{"compound": "Cl₆Li₂Re", "space_group": "R3̄, rhombohedral", "method": "HSE06+D3(BJ)", "total magnetic moment per atom [μ_B/atom]": 0.3}
{"compound": "C₂CoN₂S₂", "space_group": "C2/m, monoclinic", "system": "under 2 GPa", "method": "rVV10", "total magnetic moment per atom [μ_B/atom]": 0.1}
{"compound": "NiPt", "space_group": "R3̄m, rhombohedral", "system": "+2.25% (101̄0) biaxial strain, out-of-plane dimension fixed", "method": "DFT (r2SCAN)", "total magnetic moment per atom [μ_B/atom]": 0.6, "expt.": "unstrained NiPt (disordered, Fm-3m): saturation moment per atom = 0.25 μB (disordered, vibrating sample magnetometer)"}
{"compound": "Cr₂F₆Sr", "space_group": "P3̄1m, trigonal", "method": "PBEsol+SOC", "total magnetic moment per atom [μ_B/atom]": 0.9}
{"compound": "iron telluride (FeTe)", "space_group": "P6₃/mmc, hexagonal", "method": "DFT (PBEsol)", "total magnetic moment per atom [μ_B/atom]": 0.7}
{"compound": "GaMn", "space_group": "Cmcm, orthorhombic", "system": "strained +2.4% in shear between [100] and [010]", "method": "TM", "total magnetic moment per atom [μ_B/atom]": 1.5}
{"compound": "CoFeMoPb", "space_group": "F4̄3m, cubic", "method": "DFT (LDA)", "total magnetic moment per atom [μ_B/atom]": 0.7}
{"compound": "Br₆Cs₂MnSr", "space_group": "Fm3̄m, cubic", "method": "TASK", "total magnetic moment per atom [μ_B/atom]": 0.5}
{"compound": "VNi", "space_group": "Pm-3m", "method": "hybrid DFT (HSE06)", "total magnetic moment per atom [μ_B/atom]": 1.5}
{"compound": "MnO₆Pd₂Pt", "space_group": "Cmmm, orthorhombic", "method": "DFT (PBEsol)", "total magnetic moment per atom [μ_B/atom]": 0.4}
{"compound": "D019 Fe₃Sn", "space_group": "P6₃/mmc, hexagonal", "method": "AM05", "total magnetic moment per atom [μ_B/atom]": 1.6, "expt.": "saturation moment per atom = 1.7 μB (single crystal, 2 K, SQUID magnetometry)"}
{"compound": "FeCo2Ga", "space_group": "Fm-3m", "system": "+2.4% biaxial strain in the (001) plane, other dimensions held", "method": "HSE03", "total magnetic moment per atom [μ_B/atom]": 1.6, "expt.": "unstrained FeCo2Ga (Fm-3m): saturation moment per atom = 1.292 μB"}
{"compound": "F₆MoSr", "space_group": "P312, trigonal", "system": "+1.6% (112̄0) biaxial strain, out-of-plane dimension fixed", "method": "BLYP", "total magnetic moment per atom [μ_B/atom]": 0.2}
{"compound": "alpha′-CoFe", "system": "-1.2% biaxial strain parallel to (110)", "method": "rev-vdW-DF2", "total magnetic moment per atom [μ_B/atom]": 2.2, "expt.": "unstrained CoFe (Pm-3m): saturation moment per atom = 2.4 μB (nearly complete atomic order)"}
{"compound": "Cu2CoSiS4", "space_group": "I-42m", "method": "DFT (PBEsol)", "remark": "not the ground state", "total magnetic moment per atom [μ_B/atom]": 0.4}
{"compound": "Al₂Co₂Ti", "space_group": "I4/mmm, tetragonal", "system": "under 6 GPa", "method": "DFT (r2SCAN)", "total magnetic moment per atom [μ_B/atom]": 0.7}
{"compound": "C₂FeN₂S₂", "space_group": "C2/m, monoclinic", "system": "ε = +1.5% along [100], all other strain components zero", "method": "r2SCAN+rVV10", "remark": "not the ground state", "total magnetic moment per atom [μ_B/atom]": 0.6}
{"compound": "HfMnN₂", "space_group": "P3m1, trigonal", "system": "same cell size and shape as ZnHfN₂", "method": "r2SCAN+rVV10", "total magnetic moment per atom [μ_B/atom]": 1.2}
{"compound": "CaFe₄Ge₄Sr", "space_group": "Cmmm, orthorhombic", "method": "DFT (PBEsol)", "total magnetic moment per atom [μ_B/atom]": 0.4}
{"compound": "gadolinium vanadate (GdVO₄)", "space_group": "P4/nbm, tetragonal", "system": "uniaxially strained by -3% along [110]", "method": "MGGAC", "total magnetic moment per atom [μ_B/atom]": 1.2}
{"compound": "CuHfMnRh", "space_group": "F4̄3m, cubic", "method": "hybrid DFT (HSE06)", "total magnetic moment per atom [μ_B/atom]": 1.2}
{"compound": "iron(III) tantalate (FeTaO₄)", "space_group": "I4̄m2, tetragonal", "system": "-2.4% biaxial strain parallel to (001)", "method": "r2SCAN+rVV10", "total magnetic moment per atom [μ_B/atom]": 0.0}
{"compound": "CoK₂O₄Y", "space_group": "Pm, monoclinic", "method": "hybrid DFT (HSE06)", "total magnetic moment per atom [μ_B/atom]": 0.0}
{"compound": "Co₄GaTi", "space_group": "F4̄3m, cubic", "method": "DFT (r2SCAN)", "remark": "doubtful", "total magnetic moment per atom [μ_B/atom]": 1.0}
{"compound": "AgAu₂CoIn₂", "space_group": "P4̄m2, tetragonal", "method": "optB88-vdW", "remark": "not the ground state", "total magnetic moment per atom [μ_B/atom]": 0.3}
{"compound": "Cr3WSb8", "space_group": "P422", "system": "-2.4% biaxial strain in the (110) plane", "method": "optPBE-vdW", "total magnetic moment per atom [μ_B/atom]": 0.6}
{"compound": "TaMoS3Te", "space_group": "P3m1", "system": "-1% biaxial strain in the (0001) plane", "method": "DFT (LDA)", "total magnetic moment per atom [μ_B/atom]": 0.0}
{"compound": "MoVSe4", "space_group": "P-6m2", "system": "on the lattice of MoVS4", "method": "rMS-RPBEl", "total magnetic moment per atom [μ_B/atom]": 0.1}
{"compound": "Hf₂S₃Te₃V", "space_group": "P3m1, trigonal", "system": "same cell size and shape as Hf₂NbS₃Te₃", "method": "rVV10+SOC", "total magnetic moment per atom [μ_B/atom]": 0.1}
{"compound": "N₅Ta₃Ti₂", "space_group": "P6̄m2, hexagonal", "method": "DFT (PBEsol)", "total magnetic moment per atom [μ_B/atom]": 0.1}
{"compound": "AlMoNi", "space_group": "P6̄m2, hexagonal", "method": "SCAN+rVV10", "remark": "doubtful", "total magnetic moment per atom [μ_B/atom]": 0.2}
{"compound": "HfO₄V₂", "space_group": "I4₁/amd, tetragonal", "method": "hybrid DFT (HSE06)", "total magnetic moment per atom [μ_B/atom]": 0.0}